DFT results

Task: estimate the HSE06 with spin-orbit coupling result for Sc₃AsTe₂ in #12.
Answer: log10 conduction-band electron density (cm⁻³, HSE06, T = 300 K) 21.46

Q: What does r2SCAN give for Co₂Si₃ in #116?
A: The largest local moment is 0.51 μB, the magnetic polarization J is 0.19 T, the magnitude of the spin polarisation P at the Fermi energy is 19 % and the energy change from FM to the most stable non-FM ordering is 9 meV per magnetic atom.

Task: estimate the r2SCAN+rVV10, harmonic result for In₄GeSb₂Te in #121.
Answer: r2SCAN+vdW rms vibrational amplitude of Te per Cartesian direction at 298 K 0.1141 angstrom

Q: What does r2SCAN give for Fe₂MoAl in #225 (non-spin-polarized)?
A: The atomic volume is 12 Å³ per atom.

Task: estimate the Ziman's formula (on r2SCAN's electron-phonon coupling, with PBEsol's spin-orbit correction) result for Zr₂Ta₂C₃ in #12.
Answer: (1/ρ)(dρ/dT) of the phonon-limited resistivity at 300 K in r2SCAN with any SOC correction 0.449 % per K

Task: estimate the r2SCAN result for NaAuSn in #62.
Answer: atomic volume 23 Å³ per atom
Experimentally, NaAuSn (Pnma) has a volume of 22.83 Å³/atom (diffraction).

Q: What does r2SCAN give for CsMnH₃ in #166?
A: The computed EP at the smallest direct gap is 0.00 eV.

Q: What does GW (G₀W₀@r2SCAN) give for sinoite (disilicon dinitride oxide)?
A: The computed band-gap energy is 7.6 eV.

Task: estimate the r2SCAN+rVV10 result for La₂ZnSnBi₃ in #115.
Answer: crystal density 8.64 g/cm^3, formation energy ΔEcp relative to the most competing phases 47 meV atom⁻¹, cohesive energy Ec 3.73 eV per atom and total DOS at the Fermi energy 0.40 per eV per atom

Q: What does r2SCAN+rVV10 give for TlBSe₃ in #9?
A: The formation energy per atom is -0.3 eV per atom.

Q: What does HSE06+D3 give for Mg₂In₂TeS₄ in #164?
A: The computed band-gap energy is 0.0 eV.

Q: What does r2SCAN with spin-orbit coupling give for Ag₂HfTe₃ in #12?
A: The signed inversion gap at the r2SCAN level (positive if normal, negative if inverted) is 0.74 eV.

Q: What does r2SCAN+D4 give for AsTeS₂ in #1?
A: The atomic volume is 30 Å³ per atom.

Q: What does Boltzmann equation in r2SCAN+rVV10 give for AgCuZnSnTe₄ in #82?
A: The fraction of the phonon thermal conductivity carried by interband tunneling at 300 K (r2SCAN BTE) is 2.42 % and the r2SCAN+vdW average phonon linewidth-to-frequency ratio at 300 K is 2.0 %.

Task: estimate the r2SCAN, quasi-harmonic to first order result for ScCo₂Sn₂ in #59.
Answer: mean linear thermal expansion coefficient at 300 K from r2SCAN 12.5 ppm/K, linear thermal expansivity α averaged from 300 K to 1000 K using the r2SCAN meta-GGA 13.0 ppm/K, mode-averaged Grüneisen parameter at 300 K calculated with the r²SCAN functional 1.62 and thermal pressure coefficient αK_T at 300 K calculated with r²SCAN 3.63 MPa/K

Task: estimate the r2SCAN result for Mo2O3 in R-3c (remark: without scattering by electrons).
Answer: r2SCAN phonon thermal conductivity in the a direction at 300 K from Boltzmann transport theory 34.46 W/(m K), lattice contribution to the thermal conductivity along b at 300 K (Boltzmann transport, r2SCAN meta-GGA) 34.46 W/(m K), κL along c at 300 K (r2SCAN-BTE) 48.46 W/(m K), direction-averaged phonon thermal conductivity of the isotopically pure crystal at 300 K from the Boltzmann transport equation with r2SCAN 43.78 W/(m K) and lattice contribution to the thermal conductivity at 300 K, maximized over direction (Boltzmann equation, r2SCAN functional) 48.46 W/(m K)

Task: estimate the HSE06 result for Y₄Zr₃O₁₂ in #2.
Answer: computed Eg (direct) 6.01 eV, computed energy gap including spin-orbit interaction 5.87 eV, crystal density 5.45 g/cm^3 and formation energy ΔEcp relative to the most competing phases -14 meV atom⁻¹

Q: What does r2SCAN give for Fe₆CoGe in #166?
A: The formation energy per atom is -0.1 eV per atom.

Task: estimate the r2SCAN result for ThTe2I2 in C2/m.
Answer: computed EP at the smallest direct gap 0.05 eV

Q: What does r2SCAN+rVV10 give for ScSbS₃ in #11?
A: The r2SCAN phonon thermal conductivity in the a direction at 300 K from Boltzmann transport theory is 5.59 W/(m K), the lattice contribution to the thermal conductivity along b at 300 K (Boltzmann transport, r2SCAN meta-GGA) is 8.73 W/(m K), the κL along c at 300 K (r2SCAN-BTE) is 1.31 W/(m K), the phonon mean-free-path at a normalised accumulated thermal conductivity of 0.5 at 300 K (Peierls–Boltzmann equation, r²SCAN) is 64.7 nm, the direction-averaged phonon thermal conductivity of the isotopically pure crystal at 300 K from the Boltzmann transport equation with r2SCAN is 5.23 W/(m K) and the fractional four-phonon contribution to the inverse lifetime of heat-carrying phonons at 300 K from Boltzmann transport theory at the r2SCAN level is 4.2 %.

Q: What does r2SCAN give for a (111)-oriented A15 trichromium silicide surface?
A: The E_surf is 2.5 J/m2.

Task: estimate the r2SCAN+U result for the (10-10) surface of HfVBr6 in P-31m.
Answer: E_vac − E_VBM 6.3 eV

Task: estimate the r2SCAN result for LaPtAl₄ in #51.
Answer: crystal density 6.30 g/cm^3, formation energy ΔEcp relative to the most competing phases 128 meV atom⁻¹, cohesive energy Ec 4.69 eV per atom and total DOS at the Fermi energy 0.43 per eV per atom

Q: What does r2SCAN give for Ba2Hg3Tl3 in R3m?
A: The crystal density is 9.98 g/cm^3, the formation energy ΔEcp relative to the most competing phases is 23 meV atom⁻¹, the cohesive energy Ec is 1.89 eV per atom and the total DOS at the Fermi energy is 0.52 per eV per atom.